When AuV3O9 (space group C2/c) is calculated with r2SCAN meta-GGA, the ion-clamped dielectric constant is 4.48, the ionic dielectric constant ε<sub>ion</sub> is 3.50, the RI is 2.12, the optical anisotropy Δn is 0.252, the R (below E<sub>g</sub>) is 0.128 and the electronic polarizability volume is 27.5 Å³ per formula unit.
We ran r²SCAN+U and HSE06 on Co<sub>2</sub>BaF<sub>6</sub> (space group P-31m) and found that its ion-clamped dielectric constant is 2.17, its ionic dielectric constant ε<sub>ion</sub> is 5.27, its RI is 1.47, its optical anisotropy Δn is 0.016, its R (below E<sub>g</sub>) is 0.037 and its electronic polarizability volume is 9.49 Å³ per formula unit.
When Mn3Fe4V6O24 (space group P-1) is calculated with r²SCAN+U and HSE06, the ion-clamped dielectric constant is 4.55, the ionic dielectric constant ε<sub>ion</sub> is 9.21, the RI is 2.13, the optical anisotropy Δn is 0.058, the R (below E<sub>g</sub>) is 0.131 and the electronic polarizability volume is 60.9 Å³ per formula unit.
We ran r2SCAN meta-GGA on half-Heusler NiTiGe and found that its ion-clamped dielectric constant is 19.8, its ionic dielectric constant ε<sub>ion</sub> is 6.45, its RI is 4.45, its optical anisotropy Δn is 0.000, its R (below E<sub>g</sub>) is 0.401 and its electronic polarizability volume is 9.13 Å³ per formula unit.
When orthorhombic CoLa<sub>2</sub>O<sub>4</sub> (space group Cmce) is calculated with HSE06 hybrid DFT, the ion-clamped dielectric constant is 4.57, the RI is 2.14, the optical anisotropy Δn is 0.081, the R (below E<sub>g</sub>) is 0.131 and the electronic polarizability volume is 12.6 Å³ per formula unit.
We ran HSE06 hybrid DFT on moissanite-6H (silicon carbide) and found that its ion-clamped dielectric constant is 6.45, its RI is 2.54, its optical anisotropy Δn is 0.032, its R (below E<sub>g</sub>) is 0.189 and its electronic polarizability volume is 3.18 Å³ per formula unit. Experiment gives it an electronic permittivity of 6.7 (6H, 300 K), a refractive index of 2.72 (6H) and a size of the birefringence of 0.043 (6-layer polytype, at 589 nm, Thibault's sodium-light value).
We ran HSE06 hybrid DFT on VAlZnO<sub>4</sub> (space group Imma) and found that its ion-clamped dielectric constant is 3.80, its RI is 1.95, its optical anisotropy Δn is 0.124, its R (below E<sub>g</sub>) is 0.104 and its electronic polarizability volume is 8.11 Å³ per formula unit.
When TeO2 (space group P-1) is calculated with HSE06 hybrid DFT, the ion-clamped dielectric constant is 4.62, the RI is 2.15, the optical anisotropy Δn is 0.375, the R (below E<sub>g</sub>) is 0.133 and the electronic polarizability volume is 5.89 Å³ per formula unit. Measurements on TeO2 (P41212) find a refractive index of 2.26 (at 633 nm). Measurements on TeO2 (alpha, tetragonal paratellurite, P41212) find an electronic permittivity of 5.38 (single crystal, along c, 300 K, FT-IR reflectance). Measurements on TeO2 (tellurite, Pbca) find a size of the birefringence of 0.35 (single crystal, at 671 nm).